ZrAl (P4/mmm, No. 123), +0.8% axial strain in the [001] direction by DFT (PBEsol) => average volume per atom 18.8 A^3/atom
CdZnSnO4 (Imma), -4.5% uniaxial strain along [100] by DFT-LDA => average volume per atom 12.2 A^3/atom
Rb2PbO3 (Cmcm) by MACE-MPA-0 (machine-learned potential) => average volume per atom 21.3 A^3/atom; vs measured: Rb2PbO3 (Cmc21): volume 20.34 Å³/atom (diffraction)
ordered AlTe<sub>0.25</sub>Se<sub>0.25</sub>S<sub>0.5</sub> (P3m1, No. 156), +0.5% isotropic strain within the (0001) plane by r²SCAN+D3(BJ) => average volume per atom 24.8 A^3/atom
Sc2MnSe4 (Fd-3m), -1.5% uniaxial strain along [001] by DFT (PBEsol) => average volume per atom 23.5 A^3/atom
rhombohedral Sb (R-3m) by DFT (PBE) => average volume per atom 32.4 A^3/atom; vs measured: volume 29.96 Å³/atom (4 K, diffraction)
TaSbMo<sub>2</sub>O<sub>11</sub> (R3m, No. 160) by PBE+D3(BJ) => average volume per atom 15.5 A^3/atom
CoNi<sub>3</sub> (P6<sub>3</sub>/mmc, No. 194) by DFT (PBEsol) => average volume per atom 10.4 A^3/atom
Al<sub>3</sub>B<sub>5</sub>Sb<sub>8</sub> (P3m1, No. 156) by PBE+D3(BJ) => average volume per atom 20.5 A^3/atom
HgBa2CuO4 (P4/mmm), +0.5% uniaxial strain along [100] by MACE-MPA-0 (machine-learned potential) => average volume per atom 19.0 A^3/atom
tin carbide (SnC) (P6<sub>3</sub>mc, No. 186) by DFT (PBEsol) => average volume per atom 15.9 A^3/atom
HfPI (P3m1, No. 156) by PBE+D3(BJ) (remark: doubtful) => average volume per atom 26.1 A^3/atom
In<sub>3</sub>PAsSb (Imm2, No. 44) by DFT (PBE) => average volume per atom 30.7 A^3/atom
GaAl<sub>2</sub>As<sub>3</sub> (I-4m2, No. 119), +2% axial strain in the [001] direction by PBEsol+D3(BJ) => average volume per atom 22.5 A^3/atom
chalcopyrite lithium thioindate (I-42d, No. 122) by r2SCAN meta-GGA => average volume per atom 22.8 A^3/atom; vs measured: LiInS2 (Pna21): volume 22.43 Å³/atom (diffraction)
InAlPSb (R3m), +1% uniaxial strain along [11-20] by DFT (PBE) => average volume per atom 28.4 A^3/atom